Crystal & Symmetry & Case & Method & Remark & Result & observed \\
\hline
Ti₄AlC₂S & P6̄m2, #187 & - & PET-MAD-S 1.6 (machine-learned potential) & - & atomic volume 13.2 Å3/atom & - \\
α-Bi & - & - & HSEsol & doubtful & electronic density of states near the Fermi level (within about 0.4 eV) 0.113 states/eV per atom & - \\
MoCo₂Al & P4/mmm, #123 & V_Mo⁰ defect, 32 atoms/cell & r2SCAN+rVV10 & - & electronic density of states near the Fermi level (within about 0.4 eV) 0.623 states/eV per atom & - \\
(112̄0)-oriented InBi surface & P6̄m2, #187 & 5.1 Å slab & r2SCAN+SOC & - & surface formation energy 0.28 J/m² & - \\
Mn₂Fe₉Pt & P2/m, #10 & Cu_Mn defect, substituted fraction x = 1/6 & r2SCAN meta-GGA & - & electronic density of states near the Fermi level (within about 0.4 eV) 0.672 states/eV per atom; spin polarisation near the Fermi level -58.20 %; net spin magnetic moment per cell 93.71 Bohr magnetons; maximum local spin moment 3.502 Bohr magnetons & - \\
Ti₂Ir₆B & P4/mmm, #123 & Pd_Ir defect (13-fold site), substituted fraction x = 1/24 & optB88-vdW & - & electronic density of states near the Fermi level (within about 0.4 eV) 0.405 states/eV per atom & - \\
ordered Ta₀.₅Nb₀.₅VN₂ & P6̄m2, #187 & Ru_Ta defect, substituted fraction x = 1/4 & DFT (PBEsol) & - & electronic density of states near the Fermi level (within about 0.4 eV) 0.370 states/eV per atom & - \\
ordered Sc₁.₅Al₀.₅N & P6₃/mmc, #194 & V_N⁰ defect, 48-atom host supercell, chemical potentials taken from the elemental phases & r2SCAN meta-GGA & - & formation energy E_f 4.96 eV & - \\
MnCo₂Ga₃ & P4/mmm, #123 & - & r2SCAN meta-GGA & - & min. optical phonon freq. at Γ (imag. as negative) 109.3 cm-1 & - \\
(112̄0)-oriented Ge₃Si₂C surface & P3m1, #156 & 3.7 Å slab & PET-MAD-S 1.6 (machine-learned potential) & - & surface formation energy 0.60 J/m² & - \\
BaMgS2O8 & R-3 & Se substituting for S, 1 in 8 & SevenNet-l3i5 (machine-learned potential) & - & ΔE_sub 3.39 eV & - \\
ordered Ba₃Sn₀.₅Ge₀.₅O & Fm3̄m, #225 & - & r2SCAN meta-GGA & - & bulk elastic modulus 41 GPa & - \\
Ga2S3 & Cmc21 & - & rVV10 & - & E_form -0.71 eV atom⁻¹ & Ga2S3 (Cc): formation enthalpy -516 kJ/mol (298 K, thermochemical tables) \\
MnFe6PtNi8 & I4mm & Co substituting for Fe (site 3 of 6), 16.7% Co & DFT (PBEsol) & - & electronic density of states near the Fermi level (within about 0.4 eV) 0.994 states/eV per atom; spin polarisation near the Fermi level -19.58 %; net spin magnetic moment per cell 22.72 Bohr magnetons; maximum local spin moment 2.922 Bohr magnetons & - \\
ordered BaZr₀.₅Ti₀.₅N₂ & P4mm, #99 & C_N defect (next to 1 Zr), substituted fraction x = 1/16 & HSE06 hybrid DFT & - & calculated HOMO-LUMO energy gap ΔEHL 0.000 eV; maximum local spin moment 0.347 Bohr magnetons & - \\
rock-salt SnTe & Fm-3m & W substituting for Sn, 1 in 16 & r2SCAN+rVV10 & doubtful & ΔE_sub 3.47 eV & - \\
InSbSe3 & - & Pb substituting for In in a sheet, 14.3% Pb & HSEsol & doubtful & ionization potential (IP) 5.54 eV & - \\
(1 1 0)-oriented KHSeO₃ surface & P1̄, #2 & 10.0 Å slab & HSE06 hybrid DFT & - & ionization potential (IP) 7.32 eV & - \\
ferroelectric LiNbO₃ & - & In_Li defect, substituted fraction x = 1/8 & DFT (PBEsol) & doubtful: the moment doesn't fit the electron count, so bands are partly filled on this k-mesh & net spin magnetic moment per cell 0.667 Bohr magnetons; maximum local spin moment 0.079 Bohr magnetons & - \\
(1 0 0)-oriented SrCa₅Zn₆ surface & Cmmm, #65 & 7.8 Å slab & r2SCAN+SOC & - & electron work function 3.09 eV & - \\
ordered SrPd₂P₁.₅Sb₀.₅ & P4̄m2, #115 & Pb_Sb defect, substituted fraction x = 1/4 & HSE06 hybrid DFT & - & electronic density of states near the Fermi level (within about 0.4 eV) 0.400 states/eV per atom & - \\
(1 0 1)-oriented V₈Au surface & I4/mmm, #139 & 8.7 Å slab & HSE06 hybrid DFT & - & electron work function 3.72 eV & - \\
BaLaZn₂Si₂ & P3̄m1, #164 & Ga_Zn defect, substituted fraction x = 1/8 & DFT (PBEsol) & - & ΔE_sub -0.39 eV & - \\
hcp Al & P6₃/mmc, #194 & - & WC & - & electronic density of states near the Fermi level (within about 0.4 eV) 0.397 states/eV per atom & - \\
(0 0 1)-oriented Pd₂Au₂AgCu₂ surface & C2/m, #12 & 17.7 Å slab & r2SCAN+SOC & - & calculated Eg 0.00 eV & - \\
(1 0 0)-oriented ordered Mg₀.₇₅Zn₀.₂₅O surface & Imm2, #44 & 7.0 Å slab & HSE06 hybrid DFT & - & mean NN distance 1.965 angstrom; z_max − z_min of the slab's atomic positions 5.320 angstrom; shortest interatomic distance 1.934 angstrom & - \\
(1 0 0)-oriented Hf₂Nb₃TiC₆ surface & C2/m, #12 & 4.8 Å slab & vdW-DF-C09 & doubtful: it includes the strain energy of another functional's geometry & surface formation energy 4.06 J/m² & - \\
Ir6Zn5Ge & Cmmm & neutral Zn vacancy (site 3 of 3), 36-atom cell & r2SCAN meta-GGA & - & average outward movement of the atoms coordinating the defect site -0.038 angstrom; largest atomic shift in the host crystal 0.088 angstrom & - \\
SrNiSi₂ & - & (112̄0)-cut slab, slab thickness of about 10 Å, indexed in the ordered cell, Ni atoms nearest the surface replaced with Ir & vdW-DF2 & - & electron work function 3.17 eV & - \\
(101̄0)-oriented CoAg₂Cu₃ surface & P3̄m1, #164 & 6.9 Å slab & PET-OMat-S (machine-learned potential) & - & surface formation energy 1.09 J/m² & - \\
cubic In₂Ge₂O₇ & - & Pt_In defect, substituted fraction x = 1/8 & HISS & - & calculated max. energy gap near EF 3.433 eV; calculated HOMO-LUMO energy gap ΔEHL 3.433 eV; net spin magnetic moment per cell 1 Bohr magnetons; maximum local spin moment 0.617 Bohr magnetons & undoped In2Ge2O7 (C2/m): band gap 4.43 eV \\
YPd₄Sb₂ & P4₂/mnm, #136 & - & DFT (PBEsol) & - & bulk elastic modulus 137 GPa & - \\